When AgNiP2O7 in Cc is calculated with PBE+U, the maximum site-projected spin moment is 1.800 μ_B.
We ran MACE-MPA-0 (machine-learned potential) on HfMo3N4 (hafnium molybdenum nitride) in #10 (-3% (001) biaxial strain) and found that its V/N is 10 Å^3/atom.
When rock-salt NaCl in #225 is calculated with revPBE, the calculated band-gap energy is 5.1 eV. In experiments on NaCl (Fm-3m), the band gap is 8.5 eV.
When intermetallic Au2AgIn in #25 is calculated with PBEsol, the lattice parameter a is 3.226 Å, the cell parameter along the b axis is 4.634 Å, the cell length c is 4.809 Å, the density ρ is 14.24 g/cm³, the avg. NN distance rNN is 2.882 Å and the shortest Ag–X distance (X in the first shell) is 2.881 Å.
We ran PBEsol on BaCaHf2O6 in P4/mmm and found that its V/N is 14 Å^3/atom.
When MgAl4 in R-3m is calculated with PBE, the V/N is 18 Å^3/atom.
We ran PBE on Li2BiNbO6 in R-3 (+1% biaxial strain in the (0001) plane) and found that its V/N is 12 Å^3/atom.
We ran WC on LaGaGe (lanthanum gallium germanide) in #109 and found that its N(E) within ~0.2 eV of EF is 0.352 states/eV per atom.
We ran vdW-DF on ordered Mg0.75Cd0.125Zn0.125O in #12 and found that its formation energy from the elements is -2.6 eV/atom.
When MgZn5Se3Te3 in #156 is calculated with PBEsol, the calculated direct gap Eg,dir is 0.597 eV.
When K6Cl5Br in #65 is calculated with PBEsol, the conduction-band effective mass is 0.38 m_e.
When Sn2Si2Ge3C in #42 is calculated with PBE, the calculated band-gap energy is 0.0 eV.
When IrCo2 in C2/m is calculated with WC (remark: doubtful: it includes the strain energy of another functional's geometry), the formation energy from the elements is 0.1 eV/atom.
We ran r²SCAN on beta-quartz silicon(IV) oxide (-2.4% biaxial (0001) strain at constant perpendicular cell length) and found that its avg. NN distance rNN is 1.592 Å, its shortest O–X distance (X in the first shell) is 1.592 Å and its maximum distance from O to its first-shell neighbors is 1.592 Å.
When AuAlS2 (gold aluminum sulfide) in #123 (+0.5% (010) biaxial strain) is calculated with rev-vdW-DF2, the calculated band-gap energy is 0.0 eV.
When BiSb3Se4Te2 in R3m is calculated with PET-OMAD-S+D3(BJ) (machine-learned potential), the VRH shear modulus G is 20.89 GPa, the isotropic Young's modulus in the Voigt–Reuss–Hill (VRH) scheme is 54.80 GPa, the elastic stiffness constant C11 is 77.05 GPa, the elastic stiffness constant C12 is 28.11 GPa, the elastic stiffness constant C13 is 40.79 GPa and the elastic stiffness constant C33 is 63.02 GPa.
When zirconium(IV) silicate in #150 is calculated with revTPSS (remark: doubtful: it includes the strain energy of another functional's geometry), the formation energy from the elements is -2.9 eV/atom. In the lab, ZrSiO4 (zircon, I41/amd) shows a formation enthalpy of -2023.8 kJ/mol (298 K).
We ran HSE06@PBE on NaLiGe2Ta2O10 in C2 (at 4 GPa) and found that its calculated band-gap energy is 5.4 eV.
When GeSi2N4 in #160 is calculated with PBEsol (remark: without LO-TO splitting), the highest optical phonon frequency at Γ is 931 cm⁻¹.
When ordered W0.5Mo0.5S1.5Se0.5 in #8 (+3% (100) biaxial strain) is calculated with r2SCAN+rVV10, the calculated direct gap Eg,dir is 1.124 eV.
When PbTiN2 (lead titanium nitride) in #187 is calculated with SevenNet-l3i5 (machine-learned potential), the elastic stiffness constant C11 is 139.5 GPa, the elastic stiffness constant C12 is 226.9 GPa, the elastic stiffness constant C13 is 121.0 GPa, the elastic stiffness constant C33 is 298.5 GPa and the elastic stiffness constant C44 is 32.08 GPa.
We ran PBEsol on ordered Ta0.75Nb0.25SiC2 in #119 and found that its lattice parameter a is 6.405 Å, its cell length c is 9.549 Å, its density ρ is 7.157 g/cm³ and its avg. NN distance rNN is 1.961 Å.
When SnSi5C3Ge3 in P3m1 is calculated with PBEsol, the V/N is 16 Å^3/atom.
When HfGe3O8 in #65 (-3.6% (001) biaxial strain) is calculated with PBEsol, the calculated direct gap Eg,dir is 2.209 eV.
We ran HSEsol on In5GaAs6 in Cm (+4.5% shear strain between [001] and [010]) (remark: doubtful: the gap is so narrow that the bands may be crossed or inverted) and found that its calculated band-gap energy is 0.1 eV.
We ran PBEsol on PbSbAsO6 in P-31c (+2.4% biaxial strain in the (0001) plane) and found that its harmonic mean of the directional hole effective masses is 0.681 m_e and its mean in-plane normal stress in the tension-positive convention is 6.771 GPa.
When Hg2CuP (mercury copper phosphide) in #63 is calculated with PBE (remark: doubtful), the N(E) within ~0.2 eV of EF is 0.343 states/eV per atom.
We ran PET-OMat-S (machine-learned potential) on ordered Ba0.5Sr0.5HfO3 in #225 and found that its V/N is 15 Å^3/atom.
We ran r²SCAN on Ge2SiN4 in #9 ([010] axis strained uniaxially by -3%) and found that its maximum distance from N to its first-shell neighbors is 1.873 Å.
When ZrNbTi2O8 in C222 (+2.4% biaxial strain in the (010) plane) is calculated with r²SCAN (remark: doubtful), the DOS spin polarization near EF is 70.87 % and the maximum site-projected spin moment is 0.349 μ_B.
We ran MACE-MPA-0 (machine-learned potential) on ordered BaZr0.5Ti0.5O3 in #123 and found that its V/N is 14 Å^3/atom.
When FeZnO2 (iron zinc oxide) in #187 (using the MnZnO2 cell parameters) is calculated with PBEsol, the N(E) within ~0.2 eV of EF is 0.751 states/eV per atom, the Fermi velocity averaged over the Fermi surface is 1.763 10⁵ m/s and the DOS spin polarization near EF is -96.27 %.